NASICON-type NaTi2As3O12 was studied in r2SCAN with independent particles and HSE06's gap, where absorption reaches 1 per μm (remark: 0.38 eV above the gap), where its photon energy at which absorption reaches 1 per μm equals 4.71 eV. Within DFT-r2SCAN, BaPbLaF7 (Imm2) is found to have a density of 6.44 g/cm³, an energy above competing phases of 39 meV/atom and a cohesive energy of 5.29 eV/atom. Within DFT-PBEsol, Pt3Y7 (#186) is found to have a volume of 25.7 Å³ per atom. sodium tantalate (NaTaO3) (#161) was studied in r2SCAN+rVV10, where its electron effective mass equals 0.65 electron masses. InLiF4 (#60) was studied in DFT-HSE06, where its computed band gap equals 6.69 eV. W2InRbO8 (#164) was studied in DFT-r2SCAN, where its magnetic moment equals 0.00 μB per atom. Sc3AsSe2Br2 (#71) was studied in HSE06+D3, where its magnetic moment equals 0.00 μB per atom. K2PdP2 (Cmcm) was studied in r2SCAN+rVV10, where its density equals 3.19 g/cm³, its energy above competing phases equals -64 meV/atom and its cohesive energy equals 3.30 eV/atom. When it is measured, the density is 3.142 g/cm³ (K2PdAs2 type, X-ray). AlReW (#129) was studied in DFT-r2SCAN, where its density equals 14.82 g/cm³, its energy above competing phases equals -25 meV/atom, its cohesive energy equals 6.63 eV/atom and its states at Fermi level equals 0.14 per eV per atom. Within DFT-r2SCAN, NaPd3H2 (Cmmm) is found to have a density of 8.36 g/cm³, a cohesive energy of 3.20 eV/atom and a states at Fermi level of 0.238 per eV per atom. Within a calculation of effective masses (r2SCAN on HSE06+D3's structure, without spin-orbit coupling), MoSe2 (P63/mmc) is found to have a hole mass in the lightest direction of 0.69 mₑ, a hole mass in the heaviest direction of 1.36 mₑ, a holes' distance to the next band at their edge of 0.76 eV, an electrons' least distance to the next band, among the states near their edge of 0.73 eV and a holes' least distance to the next band, among the states near their edge of 0.24 eV. As measured, MoSe2 (P63/mmc) has a hole mass of 0.6 m_e (monolayer, 80 K, micro-ARPES). Within DFT-r2SCAN, Na3HSe2 (R3c) is found to have a volume of 23.7 Å³ per atom. W2BeB (Amm2) was studied in DFT-r2SCAN, where its width of the hyperbolic range of photon energy equals 0.00 eV, its chroma C* equals 2, its lightness L* equals 74, its redness a* equals 2, its yellowness b* equals -1 and its least plasma energy over polarisations equals 5.34 eV. Tc4O11F6 (#2) (gap: G0W0, wavelength: 589, thickness: 500) was studied in G0W0 from r2SCAN, where its computed band gap by G0W0 to which the spectrum is moved equals 3.69 eV. MoCrMgO4 (#74) was studied in r2SCAN+U, where its formation energy equals -2.42 eV per atom. Ti2O6Te (#157) was studied in DFT-r2SCAN, where its volume equals 12.7 Å³ per atom. Within r2SCAN+rVV10, Cr2PbRb2O8 (#166) is found to have a density of 4.98 g/cm³, an energy above competing phases of -12 meV/atom and a cohesive energy of 4.71 eV/atom. Within DFT-r2SCAN, CaNaSbTe3 (#161) is found to have a magnetic moment of 0.00 μB per atom. Cd2ZnTe3 (Cc) was studied in r2SCAN+rVV10, where its computed Kane energy of the transition across the least direct gap equals 12.95 eV and its computed height of the onset of absorption above the band gap equals 0.06 eV. Within PBEsol, Reuss's bound at 300 K, NbTaBaO6 (#147) is found to have a Reuss bulk modulus at 300 K by PBEsol of 79.4 GPa. Within DD-r2SCANH with spin-orbit coupling, GaZn2AgTe4 (#121) is found to have a computed band gap of 1.63 eV. Within PBEsol, averaged at 300 K, HfLi2N2 (#164) is found to have a mean hole mass of 0.57 mₑ. LiK2BAs2 (#66) was studied in r2SCAN+rVV10, where its volume equals 26.0 Å³ per atom. Within DFT-PBEsol, PtMgGe (#216) is found to have a formation energy of -0.57 eV per atom. Sn3Ba4 (#220) was studied in a learned potential, Reuss's bound at 300 K, on a structure that the potential relaxed and DFT didn't, where its Reuss bulk modulus at 300 K by a learned potential equals 24.6 GPa. Within r2SCAN+rVV10, Cs2AsCl5 (I4mm) is found to have a hydrostatic piezoelectric coefficient of 0.9 pC/N, a least principal strain coefficient in a field along the polar axis of -1.7 pC/N, a largest piezoelectric shear coefficient of 8.5 pC/N and a largest coupling of a shear thickness vibration of 1.0 %. BeSr3O4 (#167) was studied in r2SCAN, averaged at 300 K, where its mean hole mass equals 2.25 mₑ. Within DFT-r2SCAN, GaMgCl3 (#62) is found to have a formation energy of -1.60 eV per atom. Within DFT-r2SCAN, CaMgZr2N4 (R3m) is found to have a formation energy of -1.61 eV per atom. Within DFT-r2SCAN, Al3MgY2 (#166) is found to have a width of the hyperbolic range of photon energy of 0.00 eV, a chroma C* of 5, a lightness L* of 81, a redness a* of -1, a yellowness b* of 5 and a least plasma energy over polarisations of 3.48 eV. Within DFT-r2SCAN, TiMnGe (Pnma) is found to have a density of 6.42 g/cm³, an energy above competing phases of 30 meV/atom, a cohesive energy of 4.48 eV/atom and a states at Fermi level of 0.22 per eV per atom. Within DFT-r2SCAN, LiPdH (P4mm) is found to have a density of 6.46 g/cm³ and a states at Fermi level of 0.22 per eV per atom.